First-principles data

PBEsol gives FeNiSi2 in Pmn21, orthorhombic (remark: doubtful) a N(E) within ~0.2 eV of EF of 0.156 states/eV per atom.
PBE gives CsCu4S3 in P4/mmm, tetragonal a N(E) within ~0.2 eV of EF of 0.525 states/eV per atom.
AM05 predicts that GaAlNP in Pmm2, orthorhombic (remark: doubtful) has a N(E) within ~0.2 eV of EF of 0.045 states/eV per atom.
LDA gives MnFe2 in P-3m1 a N(E) within ~0.2 eV of EF of 1.580 states/eV per atom and a mean carrier speed at the Fermi energy of 3.060 10⁵ m/s.
PBEsol gives fcc CoH a N(E) within ~0.2 eV of EF of 0.616 states/eV per atom, a mean carrier speed at the Fermi energy of 3.583 10⁵ m/s, a spin polarization around the Fermi energy of -55.06 % and a maximum site-projected spin moment of 1.113 Bohr magnetons. Experiment gives it an ordered moment of 1.3 μB (powder, for Co).
LDA predicts that HfZrNbS6 in P3m1 (+2.4% shear strain between [1-100] and [11-20]) has a N(E) within ~0.2 eV of EF of 0.293 states/eV per atom.
PBEsol gives FeCoPt2 in Fm-3m, cubic (remark: not the ground state) a N(E) within ~0.2 eV of EF of 1.451 states/eV per atom, a mean carrier speed at the Fermi energy of 2.471 10⁵ m/s, a spin polarization around the Fermi energy of -82.12 % and a maximum site-projected spin moment of 2.991 Bohr magnetons.
PBEsol predicts that CeLaRu4 in F-43m, cubic (remark: doubtful) has a N(E) within ~0.2 eV of EF of 0.987 states/eV per atom.
PBEsol predicts that CuNi3 in I4/mmm, tetragonal (P = 6 GPa) has a N(E) within ~0.2 eV of EF of 1.225 states/eV per atom, a mean carrier speed at the Fermi energy of 2.155 10⁵ m/s, a spin polarization around the Fermi energy of -65.69 % and a maximum site-projected spin moment of 0.501 Bohr magnetons.
LDA gives AsSb in Cmc21 (remark: doubtful) a N(E) within ~0.2 eV of EF of 0.107 states/eV per atom.
revTPSS gives PbZn2PSb in P4mm, tetragonal (P = 4 GPa) a N(E) within ~0.2 eV of EF of 0.403 states/eV per atom.
WC gives Fe4Co3Pt in Cmmm, orthorhombic a N(E) within ~0.2 eV of EF of 0.995 states/eV per atom, a spin polarization around the Fermi energy of -68.97 % and a maximum site-projected spin moment of 2.825 Bohr magnetons.